DFT results

MACE-MPA-0 (machine-learned potential) gives TiVO₄ (titanium vanadium oxide) [I4₁md] a volume per atom of 10.5 Å3/atom.
GFN1-xTB (tight binding) predicts that Ge₆Si₃C [R3m] (+2.4% biaxial strain in the (0001) plane, other dimensions held) has a calculated energy gap of 0.00 eV.
r2SCAN meta-GGA predicts that Ca2Sc3O6 [C2/m] has a heat of formation of -3.47 eV atom⁻¹.
r2SCAN meta-GGA predicts that HMnOI [Pmc2₁] (-1% biaxial strain in the (010) plane) has a unit-cell parameter a of 3.728 angstrom, a lattice parameter b of 6.567 angstrom, a lattice parameter c of 10.93 angstrom, a mass density of 4.937 g/cm3, a mean nearest-neighbour (NN) spacing of 1.765 angstrom and a d_min(I–first shell) of 2.859 angstrom.
r2SCAN meta-GGA gives BiAg₆SbO₈ [R3] a D(E) averaged from about 0.4 eV below to about 0.4 eV above EF of 0.367 states/eV per atom.
SCAN+rVV10 predicts that Ti2S2TeSe [Pmc21] has a calculated energy gap of 0.00 eV.
r2SCAN+D3(BJ) gives C₂N₂Te₃ [Pnma] (+3.6% biaxial strain in the (100) plane) a maximum distance from Te to its first-shell neighbors of 2.736 angstrom and a strain perpendicular to the (100) plane of -2.687 %.
r2SCAN+D4 gives C2HgN2Te2 [C2/m] an effective mass of electrons of 0.56 m_e.
DFT (PBEsol) gives Al₂Pt₂CoCrTi₂ [Pmmm] a volume per atom of 13.6 Å3/atom.
r2SCAN meta-GGA predicts that Cr₄IrCoSi₂ (chromium iridium cobalt silicide) [P4̄m2] (remark: doubtful) has a mass density of 8.628 g/cm3, a mean nearest-neighbour (NN) spacing of 2.474 angstrom, a unit-cell parameter a of 4.062 angstrom, a lattice parameter c of 6.011 angstrom and an average first-shell bond length around the Cr site of 2.669 angstrom.
HSE06 hybrid DFT gives TlF (thallium fluoride) [Fm3̄m] a calculated energy gap of 2.99 eV.
HSEsol gives BiVCl₆ (bismuth vanadium chloride) [R3̄] (+1% uniaxial strain along [0001]) a maximum local spin moment of 1.878 μB.
Experiment gives unstrained BeSe (adamantine, F-43m) a band gap of 4.3 eV (300 K). DD-PBE0 gives zinc-blende BeSe [F4̄3m] (-3% biaxial strain in the (111) plane) a calculated energy gap of 3.32 eV.
r2SCAN meta-GGA predicts that Co₃Sn₄ intermetallic [C2/m] (spins ferromagnetic) has a net spin moment of 0.31 μ_B/atom.
DFT (PBEsol) predicts that Pb₂SeTe [P4/mmm] has a minimum optical phonon frequency ω_min at the Γ point (imaginary modes negative) of -31.05 cm⁻¹.
In experiments on MnC2N2S2 (C2/m), the volume is 18.02 Å³/atom (2 K, diffraction). rev-vdW-DF2 predicts that MnC₂N₂S₂ [C2/m] (spins parallel) has a volume per atom of 17.4 Å3/atom.
DFT (PBEsol) gives Fe₂Co₅Ni intermetallic [I4/mmm] (-2% uniaxial strain along [001]) an E_strain of 1.920 meV/atom and a uniaxial stress (+ tensile, − compressive) of -2.688 GPa.
vdW-DF-C09 gives PdNi2CuIn2 [Cmmm] (remark: doubtful: it includes the strain energy of another functional's geometry) a heat of formation of 0.07 eV atom⁻¹.
revPBE0 predicts that Cs4Ag2PAs [Amm2] (+1.6% biaxial strain in the (100) plane, other dimensions held) has a calculated energy gap of 2.41 eV.
r2SCAN meta-GGA predicts that alpha-MoNiO₄ [C2/m] (+1.6% biaxial strain in the (001) plane) has a volume per atom of 12.4 Å3/atom.
HSE06+D3 gives C₉F₅N [P1̄] a volume per atom of 13.6 Å3/atom.
MACE-MPA-0 (machine-learned potential) predicts that Cs2CuAsCl6 [Fm-3m] (remark: doubtful: it relaxed to a cell whose proportions differ from the given one's by over 8%) has a volume per atom of 28.2 Å3/atom.
PET-OMat-S (machine-learned potential) gives V₂In₂C (vanadium indium carbide) [P6₃/mmc] a Voigt–Reuss–Hill shear modulus of 64.03 GPa, an isotropic Young's modulus in the Voigt–Reuss–Hill (VRH) scheme of 160.6 GPa, a c11 of 195.6 GPa, a c12 of 49.57 GPa, a c13 of 62.20 GPa and a c33 of 246.7 GPa.
r2SCAN+D4 gives C₄H₁₀N₂O₂ [Pnma] an effective mass of electrons of 2.21 m_e.
r2SCAN meta-GGA predicts that Fe₆PtPdAg₂ intermetallic [P4mm] (on the lattice of Fe6PtPdNi2) (remark: doubtful) has a spin polarisation in the vicinity of the Fermi level of -54.71 %.
HSE06+D3 gives InGeTe3 [R-3] (-1.5% biaxial strain in the (0001) plane) a strain perpendicular to the (0001) plane of 0.902 %.
r2SCAN+rVV10 predicts that CuGa₄MnSe₈ (copper gallium manganese selenide) [R3m] (on the lattice of CuIn4MnSe8) has a net spin moment of 0.28 μ_B/atom.
HSE06+D3 predicts that Sn₃SiS₄Se₄ [P2/m] (+0.75% biaxial strain in the (100) plane) has a unit-cell parameter a of 6.287 angstrom, a lattice parameter b of 3.676 angstrom, a lattice parameter c of 12.65 angstrom, a mass density of 4.704 g/cm3, a mean nearest-neighbour (NN) spacing of 2.513 angstrom and a d_min(S–first shell) of 2.309 angstrom.
In experiments on NbSe2 (P63/mmc), a = 3.44, c = 25.24 Å (4H, phase reported at Nb excess x 0.05-0.17). In experiments on NbSe2 (2H, P63/mmc), the density is 6.3 g/cm³. r2SCAN+D3(BJ) gives NbSe₂ (niobium selenide) [P6₃/mmc] a unit-cell parameter a of 3.469 angstrom, a lattice parameter c of 24.94 angstrom, a mass density of 6.410 g/cm3, a mean nearest-neighbour (NN) spacing of 2.596 angstrom, a d_min(Se–first shell) of 2.596 angstrom and a maximum distance from Se to its first-shell neighbors of 2.597 angstrom.
r2SCAN+D3(BJ) predicts that Cs₂GeCl₃Br [I4mm] has an effective mass of electrons of 0.26 m_e.
DFT (PBEsol) predicts that Bi₃O₄Br [P4/mmm] has a calculated energy gap of 0.78 eV.
DFT (PBEsol) gives RbKHfCl6 [I-4] a heat of formation of -2.03 eV atom⁻¹.